First-principles data

DFT (PBE) predicts that tetragonal Pb2HfRuO6 [P4/mmm] has a ΔE<sub>f</sub> of -1.74 eV atom⁻¹.

DFT (PBEsol) predicts that a sheet of TaTe2 has a workfunction of 4.92 eV.

DFT (PBE) gives GaAl<sub>2</sub>Sb<sub>2</sub>As [P3m1, #156] (biaxial ε<sub>∥</sub> = +2%, (10-10) plane) a ΔE vs. the undeformed cell of 6.496 meV atom⁻¹ and a half-trace of the in-plane stress tensor (compression negative) of 1.916 GPa.

rVV10+SOC predicts that cubic perovskite CsGeI<sub>3</sub> (constrained to the RbGeI<sub>3</sub> lattice) has a calculated minimum direct band gap of 0.364 eV. Experimentally, unstrained CsGeI3 (R3m) has a band gap of 1.6 eV.

HSE06 hybrid DFT predicts that anatase HfO<sub>2</sub> has a calculated electronic band gap of 6.12 eV. When HfO2 (monoclinic, P21/c) is measured, the band gap is 5.7 eV.

DFT (PBEsol) predicts that W<sub>2</sub>NbMoGe<sub>2</sub>Si<sub>6</sub> [Pm, #6] (biaxial ε<sub>∥</sub> = -1%, (001) plane) has a volume per atom of 13.8 Å^3/atom.

revPBE+D3(BJ) gives alpha-SnO (+1.6% equibiaxial strain in (001), other strain components zero) a calculated electronic band gap of 0.22 eV. In experiments on unstrained SnO (P4/nmm), the band gap is 0.7 eV.

HSEsol gives NaMnF<sub>3</sub> [Pm-3m, #221] a max. atomic spin moment m<sub>s</sub> of 4.588 μB.